First-principles data

hybrid DFT (HSE06) gives the (010) facet of YNbO4 (yttrium niobate) (space group P2/c) (10.8 Å film) a calculated smallest valence-to-conduction band gap at the same k-point of 5.008 eV. Experimentally, bulk YNbO4 (C2/c) has a band gap of 4.1 eV (powder, absorption edge and luminescence excitation).
hybrid DFT (HSE06) gives antifluorite dimagnesium carbide a V/N of 13.2 Å³ per atom.
hybrid DFT (HSE06) gives ZrTaAlC (10-10) (space group P63mc) (8.2 Å film) a density of states within about 0.2 eV of the Fermi energy of 0.403 states/eV per atom.
hybrid DFT (HSE06) predicts that O incorporated on the As sublattice (OAs) (site 1 of 7) in In3Al4As7 (space group Cm) (1 in 21) (remark: doubtful) has a total magnetic moment per cell of 0.500 μB and a max. atomic spin moment m_s of 0.105 μB.
hybrid DFT (HSE06) gives RuNi2Ga3 (101) (space group P4/mmm) (8.4 Å film) a work function φ of 4.52 eV.
vdW-DF3-opt1 predicts that the (001) surface of Sc2TiO5 (space group Cmcm) (5.0 Å film) has a valence band maximum below the vacuum level of 5.20 eV.
DFT (r2SCAN) predicts that BaRu2Ge2 (100) (space group Fddd) (11.0 Å film) has a density of states within about 0.2 eV of the Fermi energy of 0.570 states/eV per atom.
SG4 gives a neutral Nb vacancy in Zr2Nb (space group P4/nmm) (24-atom cell, Nb-rich) (remark: doubtful: it includes the strain energy of another functional's geometry) a formation enthalpy of 2.38 eV.
rev-vdW-DF2 predicts that Cr incorporated on the Al sublattice (CrAl) (next to 6 Al and 8 Ru) in Ru2Al3 (space group I4/mmm) (1 in 15) has a density of states within about 0.4 eV of the Fermi energy of 0.431 states/eV per atom, a spin polarization P close to the Fermi level of 21.99 %, a total magnetic moment per cell of 1.805 μB and a max. atomic spin moment m_s of 1.811 μB.
SCAN0 predicts that Y4Al3GaO12 (space group P-1) has a calculated bandgap of 8.64 eV.
vdW-DF2 gives O incorporated on the N sublattice (ON) (site 2 of 8) in Zn3In2Ge3N8 (space group Pm) (1 in 16) (remark: doubtful: it includes the strain energy of another functional's geometry) a substitution energy E_sub of -1.70 eV.
DFT (r2SCAN) gives the (100) surface of MgCd4S3Te2 (space group I-4m2) (4.3 Å film) a surface energy per unit area of 0.33 J/m2.